Computed values

ScNbO4 [Cmc2_1, no. 36] | PBEsol | calculated Eg^dir: 2.910 eV; vs experiment: ScNbO4 (monoclinic wolframite-type, P2/c): band gap = 4.8 eV (powder, UV-vis diffuse reflectance)
AgCuSc2S4 [I-42m, no. 121] | HISS | calculated Eg^dir: 2.944 eV | hole eff. mass (directional harmonic avg.): 1.315 m0
FeIr4 [I4/m, no. 87] | HSE06 (remark: not the ground state) | net spin moment: 0.81 μB per atom
Li2CdSiS3Te [Cm, no. 8] | PET-MAD-S 1.6 (machine-learned potential) | ΔHf: -1.01 eV atom⁻¹